Simulation summary

Formula	Space group	Case	Method	Remark	Highest-frequency Γ mode without LO–TO splitting [1/cm]	measured
wolframite-type InTaO₄	-	-	DFT-PBEsol	without LO-TO splitting	801	highest zone-centre phonon 829 cm⁻¹ (powder, Raman scattering)
Zr3Te	Pm-3n	-	DFT-PBEsol	without LO-TO splitting	201	-
Cu₆InGa	P6̄m2, hexagonal	-	DFT-PBEsol	without LO-TO splitting	237	-
Sr₂HgO₂Cl₂	C2/m, monoclinic	under biaxial strain of +1% in the (001) plane	DFT-r2SCAN	without LO-TO splitting	604	-
SnSi₅C₆	P3m1, trigonal	-	DFT-PBEsol	without LO-TO splitting	924	-
L12 TiPd₃	-	under biaxial strain of +0.75% in the (111) plane	DFT-r2SCAN	without LO-TO splitting	213	-
VMnIn2	F-43m	-	DFT-PBEsol	doubtful; without LO-TO splitting	178	-
LuRhAu₂	P4/mmm, tetragonal	lattice parameters set to ScRhAu₂ values	DFT-PBEsol	without LO-TO splitting	191	-
Ba₂RuZnO₆	Fm3̄m, cubic	+2% [111] uniaxial strain, lateral dimensions fixed	DFT-r2SCAN	not the ground state; without LO-TO splitting	698	-
PtAu5	Cmmm	-1.2% biaxial strain in the (100) plane	DFT-r2SCAN	without LO-TO splitting	156	-
K3ClBr2	P-3m1	at 1.5 GPa	DFT-r2SCAN	without LO-TO splitting	185	-
HgNi	Pm-3m	-2.25% biaxial strain in the (001) plane, other dimensions held	PET-MAD-S 1.6 (machine-learned potential)	without LO-TO splitting	201	-
BeCdSeTe	I212121	-	DFT-PBEsol	without LO-TO splitting	479	-
W₂Pt₃	I4/mmm, tetragonal	-	DFT-PBEsol	without LO-TO splitting	195	-
K₂SiH₆	Fm3̄m, cubic	-	DFT-PBEsol	without LO-TO splitting	1748	highest zone-centre phonon 1739 cm⁻¹ (powder, Raman)
wurtzite CdSe	-	-	DFT-r2SCAN	without LO-TO splitting	184	-
Ta₂TiVN₄	P4mm, tetragonal	-	DFT-PBEsol	without LO-TO splitting	679	-
BaAsH	P21/m	-	PBEsol0+SOC	without LO-TO splitting	1992	-
zinc-blende SiGe	-	ε_[110] = +1.5%, uniaxial	DFT-PBEsol	without LO-TO splitting	405	Si0.5Ge0.5 (diamond-type random alloy, Fd-3m): highest zone-centre phonon 490 cm⁻¹ (film, 300 K, Raman scattering)
HfTaNbIr	F-43m	-	DFT-PBEsol	without LO-TO splitting	209	-
Sn₂As₂Te₅	P3̄m1, trigonal	under biaxial strain of +1% in the (0001) plane	DFT (LDA)	without LO-TO splitting	178	-
Ta₂Si	I4/mcm, tetragonal	-	DFT-HSE06	without LO-TO splitting	440	-
Ta₂Li	P2₁/m, monoclinic	-	DFT-PBEsol	without LO-TO splitting	390	-
CsRb₂KH₄	Cmmm, orthorhombic	-	rev-vdW-DF2	without LO-TO splitting	735	-
NbAg₄	I4/m, tetragonal	under biaxial strain of -1% in the (001) plane	PET-OMAD-S (machine-learned potential)	without LO-TO splitting	188	-
ZrTe	I4₁md, tetragonal	-	MACE-MPA-0 (machine-learned potential)	without LO-TO splitting	187	-
HfSn₂Te₆	P3̄m1, trigonal	under biaxial strain of +2% in the (0001) plane	r²SCAN+D3(BJ)	without LO-TO splitting	195	-
SrHg₂In₂	I4/mmm, tetragonal	lattice parameters set to SrHg₂Al₂ values	MACE-MPA-0 (machine-learned potential)	without LO-TO splitting	178	-
Ni₆Te₃Se	R3, rhombohedral	-	DFT-PBEsol	without LO-TO splitting	277	-
Sc₄Au₆CuPd	I4mm, tetragonal	-	DFT-PBEsol	without LO-TO splitting	253	-
BaHfPb₂O₆	P4mm, tetragonal	-	DFT-PBEsol	without LO-TO splitting	685	-
HP1-SiS₂	-	ε_[010] = +2.4%, uniaxial	HSE06+D3	without LO-TO splitting	615	unstrained SiS2 (bulk chain structure of edge-sharing tetrahedra, Ibam): highest zone-centre phonon 630 cm⁻¹ (Raman)